[DFT-r2SCAN] Y2Sc5N7 [R-3m], -0.75% biaxial strain in the (0001) plane: a-axis lattice constant = 3.246 Å, lattice parameter c = 56.25 Å, crystal density = 4.860 g/cm^3, average distance from each atom to its closest neighbor = 2.290 Å, shortest bond length from N to its first coordination sphere = 2.275 Å, longest N bond length in the first coordination shell = 2.372 Å
[DFT-PBE] Ti5CoSn3 [P63/mcm]: formation energy = -0.37 eV atom⁻¹
[DFT-PBE] stannite-type copper manganese tin selenide: formation energy = -0.26 eV atom⁻¹
[PET-MAD-S 1.6 (machine-learned potential)] Cd₆S₂SeTe₃ [Cm, No. 8]: volume per atom = 30.6 Å³/atom
[DFT-PBEsol] Cd₂ZnO₃ [Imm2, No. 44] (remark: doubtful: it includes the strain energy of another functional's geometry): formation energy = -1.22 eV atom⁻¹
[PET-OMAD-S (machine-learned potential)] AlB₂N₃ [Amm2, No. 38] (remark: doubtful: it includes the strain energy of another functional's geometry): formation energy = -0.99 eV atom⁻¹
[GFN1-xTB (tight binding)] Sn₂Si₇C [P1, No. 1], (001) in-plane biaxial strain of +2.4%: energy relative to the unstrained structure = 6.066 meV/atom, mean in-plane stress (negative in compression) = 1.631 GPa
[PBE0@PBE] hexagonal diamond (carbon), (0001) in-plane biaxial strain of +1.6%: calculated E_gap = 5.16 eV; vs experiment: unstrained C (diamond, Fd-3m): band gap 5.5 eV (298 K)
[DFT-PBEsol] ordered GaP₀.₅As₀.₅ [Pmn2₁, No. 31]: formation energy = -0.35 eV atom⁻¹
[PBEsol+SOC] A15 Mo₃Os [Pm3̄n, No. 223]: DOS within ~0.2 eV of E_F = 1.072 states/eV per atom
[PET-MAD-S 1.6+D3(BJ) (machine-learned potential)] ordered InSe₀.₇₅S₀.₂₅ [P3m1, No. 156]: lowest optical phonon frequency at Γ (imaginary shown as negative) = 18.71 1/cm
[AM05] Pt₃Pd [Cmmm, No. 65]: DOS within ~0.2 eV of E_F = 1.824 states/eV per atom
[PBE+U] BaVF₇ [P2₁/m, No. 11]: a-axis lattice constant = 5.020 Å, b lattice parameter = 7.475 Å, lattice parameter c = 6.955 Å, angle between the a and c axes of the conventional cell = 94.80 degrees
[DFT (LDA)] ordered Mg₀.₇₅Zn₀.₂₅O [Pm3̄m, No. 221] (remark: doubtful; without LO-TO splitting): highest Γ-point phonon frequency = 526 1/cm
[DFT (LDA)] Co₂Ni₃Si₁₀ [Immm, No. 71] (remark: doubtful: it includes the strain energy of another functional's geometry): formation energy = -0.47 eV atom⁻¹
[PBE+D3(BJ)] Bi₂Se₃ (bismuth selenide) [Pnma, No. 62], (010) in-plane biaxial strain of -0.8%: volume per atom = 27.2 Å³/atom; vs experiment: unstrained Bi2Se3 (Pnma): volume 28.11 Å³/atom (diffraction)
[SevenNet-0 (machine-learned potential)] FeNi₃B₄ [Cm, No. 8]: formation energy = -0.30 eV atom⁻¹
[SevenNet-0 (machine-learned potential)] Pt₆Ge₂Si [P6̄2m, No. 189], under uniaxial strain of +2% in the [11̄00] direction: energy relative to the unstrained structure = -0.353 meV/atom, uniaxial stress σ (positive in tension) = 0.344 GPa
[DFT-r2SCAN] AlPO₄ (aluminum phosphate) [P3₁21, No. 152], at the lattice parameters of FePO₄: electron effective mass = 0.53 m0
[revPBE] ordered Ga₀.₅Al₁.₅BAs₃ [Cm, No. 8], under biaxial strain of -1.5% in the (001) plane, other dimensions fixed: electron effective mass = 0.24 m0
[PW91] Li₂AgCl₃ [Immm, No. 71], (100) in-plane biaxial strain of +0.8%: orientationally averaged effective hole mass (harmonic average) = 1.351 m0
[DFT-PBE] Sr₂AgAuP₂ [P6̄m2, No. 187]: volume per atom = 23.8 Å³/atom
[DFT-r2SCAN] ordered Sn₀.₅Ge₀.₅ [F4̄3m, No. 216]: DOS within ~0.2 eV of E_F = 0.015 states/eV per atom, ΔE relative to Imm2 = -43.90 meV/atom
[DFT-r2SCAN] wurtzite copper(I) iodide: formation energy = -0.31 eV atom⁻¹; vs experiment: CuI (F-43m): formation enthalpy -68.2 kJ/mol (298 K)